Computed values

1. NbCo2 (P6_3/mmc, hexagonal), -3% (10-10) biaxial strain: HSE06 (remark: doubtful) cell volume per atom 13 Å³ per atom; vs experimental value: unstrained NbCo2 (Fd-3m): volume 12.95 Å³/atom (diffraction)
2. In3PAsSb (Pm, monoclinic), ε_[100] = -3.6%, uniaxial: PET-MAD-S 1.6+D3(BJ) (machine-learned potential) cell volume per atom 29 Å³ per atom
3. NGO (Pm-3m, cubic): MACE-MPA-0 (machine-learned potential) cell volume per atom 12 Å³ per atom; vs experimental value: NdGaO3 (Pnma): volume 11.44 Å³/atom (diffraction)
4. silver difluoride (Cmce, orthorhombic), +1% (010) biaxial strain: HSE06+D3(BJ) cell volume per atom 15 Å³ per atom; vs experimental value: unstrained AgF2 (Pbca): volume 13.59 Å³/atom (diffraction)
5. Mn2AlGa (P4/mmm): PBEsol cell volume per atom 13 Å³ per atom
6. LaV2Si2C (P4/mmm, tetragonal): PBEsol cell volume per atom 15 Å³ per atom
7. SrGeBr6 (R-3m): r2SCAN cell volume per atom 37 Å³ per atom
8. In7GaP5Sb3 (R3m, rhombohedral), +1.5% (0001) biaxial strain: HSEsol cell volume per atom 28 Å³ per atom
9. Mn2Ru5RhGa4 (Cm, monoclinic), +1% (010) biaxial strain: CHGNet 0.3.0 (machine-learned potential) (remark: not the ground state) cell volume per atom 14 Å³ per atom
10. NbCu2Co (P4/mmm, tetragonal): r2SCAN cell volume per atom 13 Å³ per atom
11. Fe3Si (Fm-3m): PBEsol cell volume per atom 11 Å³ per atom; vs experimental value: volume 11.34 Å³/atom (diffraction)
12. WMoSi3C5 (R3m, rhombohedral): PBEsol cell volume per atom 11 Å³ per atom
13. PdSbSe (P213): PBEsol cell volume per atom 21 Å³ per atom; vs experimental value: volume 21.02 Å³/atom (diffraction)
14. La4O3 (I4/mmm, tetragonal): r2SCAN cell volume per atom 20 Å³ per atom
15. InGaAs2 (Pmm2, orthorhombic): PBEsol+D3 cell volume per atom 20 Å³ per atom
16. ZrGe2S3Se3 (Cm, monoclinic): rev-vdW-DF2 cell volume per atom 23 Å³ per atom
17. tellurium dioxide (Ima2, orthorhombic): rev-vdW-DF2 cell volume per atom 16 Å³ per atom; vs experimental value: TeO2 (P41212): volume 14.66 Å³/atom (diffraction)
18. strontium peroxide (I4/mmm, tetragonal), under 12 GPa pressure: PBEsol cell volume per atom 12 Å³ per atom; vs experimental value: SrO2 (I4/mmm) at ambient pressure: volume 13.76 Å³/atom (diffraction)
19. N-niobia, -1.2% (001) biaxial strain: PET-MAD-S 1.6 (machine-learned potential) cell volume per atom 14 Å³ per atom; vs experimental value: unstrained Nb2O5 (C2/c): volume 11.91 Å³/atom (diffraction)
20. SrVFeP2 (I-4m2, tetragonal): PBEsol cell volume per atom 17 Å³ per atom
21. MoTiGaC (P-3m1): PET-OMat-S (machine-learned potential) cell volume per atom 14 Å³ per atom
22. Zr2TiSe3Te3 (P3m1), at 3 GPa: rev-vdW-DF2 cell volume per atom 24 Å³ per atom
23. dimanganese trioxide (R-3c, rhombohedral): r2SCAN (remark: doubtful: this method may have relaxed the cell to another structure than the given one) cell volume per atom 10 Å³ per atom; vs experimental value: Mn2O3 (Ia-3): volume 10.48 Å³/atom (diffraction)
24. TaCrAl6 (P4/mmm, tetragonal): PET-OMat-S (machine-learned potential) cell volume per atom 15 Å³ per atom